{"formula": "WCrGe2Si2", "sg": "Amm2", "xc": "DFT-PBE", "atomic volume [Å3/atom]": 13.9}
{"formula": "hcp Ru", "sg": "P63/mmc", "case": "at 5 GPa", "xc": "GFN1-xTB (tight binding)", "atomic volume [Å3/atom]": 13.8, "measured": "Ru (P63/mmc) at ambient pressure: volume 13.55 Å³/atom (diffraction)"}